Simulation summary

Within PBEsol, rhombohedral BiRhF6 (space group R-3, #148) is found to have a unit-cell parameter c of 14.81 angstrom, a density of 5.971 g cm⁻³ and a mean nearest-neighbor separation of 2.010 angstrom.
cubic ordered Hf0.75Ti0.25O2 (space group P-43m, #215) was studied in DD-r²SCANH, where its computed band gap equals 5.79 eV.
Within PET-OMAD-S+D3(BJ) (machine-learned potential), cubic SrTiO3 ([110]–[001] shear strain: +3.38%) is found to have a total energy per atom referenced to zero strain of 4.727 meV per atom and a shear stress τ of 3.896 GPa.
rhombohedral Ga3B2NAs4 (space group R3m, #160) was studied in LDA, where its mean atomic volume equals 16.2 Å³ per atom.
Within BEEF-vdW, Pt4Pd6LiZn (space group I4/mmm) is found to have a N(E) within ~0.4 eV of EF of 1.224 states/eV per atom.
Within r²SCAN, hexagonal KYO2 (space group P63/mmc, #194) (remark: without LO-TO splitting) is found to have a highest-frequency Γ mode without LO–TO splitting of 520 cm-1.
Within LDA, orthorhombic CrWPt8Pd2 (space group Fmmm, #69) (remark: doubtful: it includes the strain energy of another functional's geometry) is found to have a ΔH_mix relative to WPt4Pd (Pmmm) and CrPt4Pd (Pmmm) of -9.583 meV per atom.
Within PBEsol, orthorhombic TlIn4IBr4 (space group Imm2, #44) is found to have a max. Γ phonon freq. (computed cell) of 102.5 cm-1 and a ΔH_mix relative to TlIn4I5 (Immm) and TlIn4Br5 (Immm) of 4.092 meV per atom.
Within HSEsol+SOC, orthorhombic ordered CsLi2As0.5Sb0.5 (space group Pmm2, #25) is found to have a lowest optical-branch frequency at the BZ center (negative for an imaginary mode) of 30.65 cm-1.
Within bond-order (force field), zinc-blende CdTe (space group F-43m, #216) (-1% (110) biaxial strain) is found to have a total energy per atom referenced to zero strain of 1.378 meV per atom and a mean biaxial stress (tension positive) of -0.648 GPa.
In experiments on unstrained CoPt (P4/mmm), the net moment is 1.2 μB/atom. L10 CoPt (space group P4/mmm) (+2% uniaxial strain along [001]) was studied in PBEsol, where its total magnetic moment per atom equals 1.11 μ_B/atom.
Within PET-OMAD-S (machine-learned potential), tetragonal BePb3S4 (space group I-42m, #121) (remark: without LO-TO splitting) is found to have a highest-frequency Γ mode without LO–TO splitting of 420 cm-1.
Within BEEF-vdW, cubic Ni2AuSn (space group Fm-3m, #225) is found to have a mean atomic volume of 15.2 Å³ per atom.
CaMgAu2Si (space group I-4m2) (on the lattice of CaMgAu2Al) was studied in r²SCAN, where its N(E) within ~0.2 eV of EF equals 0.503 states/eV per atom, its free-carrier plasma energy averaged over all directions equals 5.306 eV, its intraband plasma frequency ωp (E ∥ ab) equals 5.249 eV, its c-axis Drude plasma frequency equals 5.419 eV, its orientationally averaged ρλ figure of merit equals 12.21 10⁻¹⁶ Ω m² and its basal-plane ρλ equals 11.89 10⁻¹⁶ Ω m².
Mn2PtGe (space group P4/mmm) was studied in HSE06, where its lowest optical-branch frequency at the BZ center (negative for an imaginary mode) equals 86.04 cm-1.
Within PBEsol, CdGaSn2 (space group P4/mmm) (remark: doubtful) is found to have a N(E) within ~0.2 eV of EF of 0.454 states/eV per atom and an average Fermi velocity of 10.75 10⁵ m/s.